H4B2O4 (P21/c): calculated and measured properties

Volume
- measured: 8.98 Å³/atom (273 K, diffraction)
- calculated, DFT-PBEsol: 9.57 Å³/atom
- calculated, vdW-DF2: 9.47 Å³/atom
- calculated, revPBE+D3: 9.13 Å³/atom
- calculated, PET-MAD (a learned potential that was trained on r2SCAN), at its own relaxed structure and not DFT's: 8.87 Å³/atom
- calculated, PBE+D3: 9.13 Å³/atom
- calculated, LAK: 8.72 Å³/atom
- calculated, MS2: 9.63 Å³/atom
- calculated, PBE0: 11 Å³/atom
- calculated, DFT (r2SCAN): 8.93 Å³/atom
- calculated, DFT (LDA): 7.9 Å³/atom
- calculated, hybrid DFT (HSE06): 11.01 Å³/atom
- calculated, r2SCAN+rVV10: 8.38 Å³/atom
- calculated, SCAN: 8.77 Å³/atom
- calculated, r2SCAN+D4: 8.6 Å³/atom